According to r²SCAN+rVV10, Hg2Cd2ZnSe5 (I-4m2) has a density of 6.60 g/cm³, an energy above competing phases of 23 meV/atom and a cohesive energy of 2.47 eV/atom.
According to phonons alone in r²SCAN, at 300 K, Li3CaGa2 (Cmcm) (spin-orbit: if heavy) has a phonon-limited resistivity at 300 K of 41.30 μΩ cm and a mean free path of electrons at 300 K in r2SCAN, with any correction for spin-orbit coupling of 4.5 nm.
According to r²SCAN+rVV10, BiCuPtS3 (P212121) has a shear modulus of 27 GPa and a Young's modulus of 73 GPa.
Experimentally, CuBiOSe (P4/nmm) has a bulk modulus of 83 GPa (powder, synchrotron XRD in diamond anvil cell). According to r2SCAN meta-GGA, CuBiOSe (P4/nmm, no. 129) has a bulk modulus of 86 GPa.
According to the Bethe-Salpeter equation (on r²SCAN's bands, from G0W0's gap), schafarzikite-type ZnSb2O4 has a calculated photon energy of the first bright exciton (counted from G0W0's gap) of 4.03 eV.
At the r²SCAN+rVV10 level, ordered Hg0.5Zn0.5Te0.75Se0.25 (C2, no. 5) shows a bulk modulus of 50 GPa.
According to DFT-LDA, FeNdGe2 (P21/m, no. 11) (remark: 4f moments left out) has a magnetic moment of 0.00 μB per atom.
At the DFT (PBEsol) level, Pt6ZrTb (P4/mmm, no. 123) shows a phonon-limited resistivity at 300 K of 10.7 μΩ cm.
At the Meep, on r²SCAN level, Ti3GaO (Cmcm) shows a contrast of the mask's dense lines of 94.7 % and a mask's difference in best focus between two pitches of 8.1 nm.
According to derived from AMSET without the carriers' screening of phonons (r²SCAN's bands fitted to HSE06's, with spin-orbit coupling), and from the phonons' Boltzmann equation (r²SCAN+rVV10), Ba3(BO3)As (P63/mmc) has a peak figure of merit with holes at 900 K for the lattice scaled from 300 K of 0.618.
At the DFT (PBEsol) level, PtLa3Si2 (Pnma, no. 62) shows a bulk modulus of 62 GPa.
According to derived from Eliashberg theory (on r²SCAN's linear response, with PBEsol's spin-orbit correction), HgSb2 (P-3m1, no. 164) has a depairing current density without defects of 12.1 MA/cm².